[DFT-HSE06] monoclinic K6Cd3O [C2/m]: calculated band gap = 0.00 eV
[DFT-PBEsol] trigonal Pd2GaAl2 [P-3m1]: phonon-limited resistivity at 300 K = 7.7 μΩ cm
[MACE-MPA-0 (machine-learned potential)] hexagonal W2Nb3C5 [P-6m2]: volume = 11.1 Å³ per atom
[DFT (LDA)] tetragonal PtS [P42/m], -1.5% (001) biaxial strain: energy relative to the unstrained cell = 6.216 meV/atom, mean in-plane stress, positive in tension = -4.063 GPa
[DFT-PBEsol] orthorhombic Nb2ZnGa5 [Cmmm]: elastic Debye temperature = 465.2 K
[BLYP] monoclinic MnRh2 [C2/m], in the MnPd2 lattice: magnetic moment = 1.15 μB per atom
[DFT-PBEsol] ScAgCd2 [Fm-3m], +1.6% biaxial strain in the (111) plane: lowest optical phonon at the zone centre (negative if imaginary) = 97.31 cm⁻¹
[HISS] orthorhombic Ir2RhCo2 [Cmcm] (remark: doubtful: the cell isn't fully relaxed): density of states within about 0.4 eV of the Fermi level = 0.481 states/eV per atom, spin polarisation near the Fermi level = -29.10 %, largest spin moment on one atom = 2.515 μB
[DFT-PBEsol] CsRb2Cl3 [P-3m1]: static dielectric constant = 5.6
[r2SCAN+rVV10+SOC] monoclinic HfZrSnS6 [Cm]: hole mass (harmonic mean over directions) = 0.910 m_e
[r2SCAN+D3(BJ)] trigonal ZrTi2Se6 [P-3m1], [1-100] axis strained uniaxially by -2.4%: density of states within about 0.2 eV of the Fermi level = 0.175 states/eV per atom, energy relative to the unstrained cell = 4.404 meV/atom, uniaxial stress, positive in tension = -2.571 GPa
[PET-OMAD-S (machine-learned potential)] tetragonal Ni2CuIn [P4/mmm]: elastic constant C44 = 93.05 GPa, Poisson's ratio (Hill average) = 0.323, longitudinal speed of sound in a polycrystal = 4.997 km/s, transverse speed of sound in a polycrystal = 2.556 km/s, elastic Debye temperature = 364.7 K
[DFT-PBEsol] trigonal GaAl2N3 [P-3m1], [0001]–[1-100] shear strain: +1.2%: calculated smallest direct gap = 3.876 eV; vs experiment: GaAl2N3 (alloy, P63mc): band gap = 4.87 eV (film, optical transmittance and reflectance)
[PET-OMAD-S (machine-learned potential)] trigonal ordered KSe0.75S0.25 [P3m1]: shear modulus (Hill average) = 9.15 GPa, Young's modulus (Hill average) = 23.00 GPa, highest zone-centre vibration of the computed cell = 346.6 cm⁻¹, energy of mixing from KS and KSe in the P63/mmc structure = 5.757 meV/atom, Poisson's ratio (Hill average) = 0.257, longitudinal speed of sound in a polycrystal = 3.176 km/s
[DFT-PBEsol] orthorhombic RaCu2Cl6 [Immm]: density = 4.374 g/cm³, mean distance to the nearest neighbour = 2.359 Å, lattice constant a = 5.097 Å, lattice constant b = 5.421 Å, lattice constant c = 15.55 Å, mean distance from the Cu site to its 6 nearest neighbours = 2.477 Å
[PET-MAD-S 1.6 (machine-learned potential)] rhombohedral In2Te3 [R-3c]: volume = 32.5 Å³ per atom; vs experiment: In2Te3 (F-43m): volume = 35.18 Å³/atom (diffraction)
[DFT-PBEsol] trigonal Cd3Hg3S2Se4 [P3m1]: volume = 27.3 Å³ per atom
[PET-OMat-S (machine-learned potential)] tetragonal Y4RuNi3 [P4/mmm]: volume = 19.4 Å³ per atom
[DFT-r2SCAN] rhombohedral ZnIn4Sb4S [R3m]: formation energy = -0.28 eV per atom
[TASK] rhombohedral ordered Cd0.25Zn0.75O [R3m], -1.6% (11-20) biaxial strain: calculated band gap = 1.29 eV; vs experiment: Cd0.25Zn0.75O (alloy, P63mc): band gap = 2.46 eV (film, near-band-edge luminescence)
[vdW-DF3-opt1] rhombohedral AgIrS2 [R-3m]: volume = 17.1 Å³ per atom
[PET-OMat-S (machine-learned potential)] tetragonal Ag2MnGeS4 [I-4]: volume = 22.3 Å³ per atom
[r2SCAN+D3(BJ)] chalcopyrite-type CuPN2 (remark: without LO-TO splitting): highest zone-center phonon = 1028 cm⁻¹
[MACE-MPA-0 (machine-learned potential)] monoclinic Ti2TaAl3 [P2/m]: volume = 16.3 Å³ per atom